{"formula": "chalcopyrite copper indium diselenide", "case": "(1 1 0) slab", "experiment": "CuInSe2 (chalcopyrite, I-42d): electron affinity = 4.58 eV (300 K); CuInSe2 (I-42d): ionisation energy = 5.65 eV (single crystal, (011) face, photoelectron spectroscopy)", "xc": "DD-RSH-CAM, as a correction to r2SCAN+rVV10", "E_vac − E_VBM (DD-RSH-CAM) [eV]": 5.88, "electron affinity (EA) from the DD-RSH-CAM hybrid functional [eV]": 4.54}
{"formula": "monoclinic Ba₁₅MgZr₁₂Ti₄O₄₈", "sg": "Cm", "xc": "r2SCANh", "computed bandgap energy [eV]": 4.06}
{"formula": "Pt2NiGe", "sg": "I4/mmm", "xc": "DFT-r2SCAN", "ρ_calc [g/cm3]": 15.64, "decomposition energy ΔEd (compound minus competing phases) [meV per atom]": 116, "cohesive energy (E_coh) [eV per atom]": 5.19, "density of states at the Fermi level [per eV per atom]": 0.49}
{"formula": "tetragonal Nb₃Mo₂Ru", "sg": "P4/mmm", "case": "(1 1 6) slab", "xc": "DFT-r2SCAN", "surface energy σ [J/m2]": 2.88}
{"formula": "Ti4ZnAl11", "sg": "P4/mmm", "case": "(112) surface", "xc": "DFT-r2SCAN", "surface energy σ [J/m2]": 1.49}
{"formula": "monoclinic CsInI₂", "sg": "P2₁/c", "xc": "r2SCAN+rVV10", "magnetic moment [μB per atom]": 0.00}
{"formula": "rhombohedral molybdenum triboride (MoB₃)", "sg": "R-3m", "case": "dilute limit of Bi doping", "xc": "DFT-r2SCAN", "E_sol(Bi) [eV]": 7.76, "enthalpy of solution of Bi at saturation [eV]": 7.76, "volume change per Bi solute atom [Å3]": 12.2}
{"formula": "Hf5GaSb3", "sg": "P63/mcm", "xc": "DFT-r2SCAN", "computed bandgap energy [eV]": 0.00}